compound  space group  system  functional  remark  result  experimental value
MoReS2Se2  -  free-standing 2D crystal, +1.5% in-plane biaxial strain  PBE+SOC  doubtful  work function 4.05 eV  -
Ba4Hf3ZrO10S2  P4mm  -  DFT-PBE  -  volume 16.6 Å³ per atom  -
ordered Ga1.5Al0.5O3  Cm  (001) in-plane biaxial strain of +1.6%  PBE+D3(BJ)  -  calculated band gap 2.61 eV  Ga1.5Al0.5O3 (alloy, monoclinic beta, C2/m): band gap = 5.15 eV (film, XPS energy loss onset)
RuCo2NiSi8  Cmmm  under 10 GPa  DFT-PBEsol  -  longest distance from Si to its first shell of neighbours 2.922 Å; change in volume -4.687 %  -
Ag2Al2SeS3  C2  (001) in-plane biaxial strain of +3%  DFT-PBEsol  -  longest distance from Ag to its first shell of neighbours 2.634 Å; strain normal to the (001) plane -3.621 %  -
BaAl2ZrO6  P4/mmm  under 2.5 GPa  HSE06@PBE  -  calculated smallest direct gap 4.086 eV  -
ordered Ge1.5Si1.5N4  P-6  -  rSCAN  doubtful: it includes the strain energy of another functional's geometry  formation energy -0.69 eV per atom  -
MnTi2SnO6  R3  -  DFT-PBEsol  -  largest spin moment on one atom 4.282 μB; hole mass (harmonic mean over directions) 1.710 m_e  -
Ru2Cu  P4/mmm  -  revPBE  doubtful: it includes the strain energy of another functional's geometry  formation energy 1.06 eV per atom  -
Pb3ZrTi2O9  P4/mmm  -  DFT-HSE06  doubtful: the k-points may have missed a band edge, or a crossing of bands  calculated smallest direct gap 3.021 eV  -
HoCoIn  Pnma  -  DFT-PBE  -  lattice constant a 6.969 Å; lattice constant b 4.047 Å; lattice constant c 8.453 Å  -
Ba2ZrTiO6  P4mm  initial structure: P4mm  DFT-PBEsol  -  lattice constant a 5.747 Å; lattice constant c 4.180 Å; density 6.130 g/cm³; mean distance to the nearest neighbour 2.139 Å; shortest distance from Ti to another atom 1.809 Å  -
Pb2CoZnS4  P4/mmm  -  HSEsol  -  calculated band gap 0.00 eV  -
IrPtS2Te2  Cm  +1.5% biaxial strain in the (001) plane  DFT (LDA)  -  volume 20.1 Å³ per atom  -
Mn2ZnS3  Immm  -  HSEsol  not the ground state  largest spin moment on one atom 4.358 μB  -
Mo4FeCoB4  P4/m  -  revPBE  -  calculated band gap 0.00 eV  -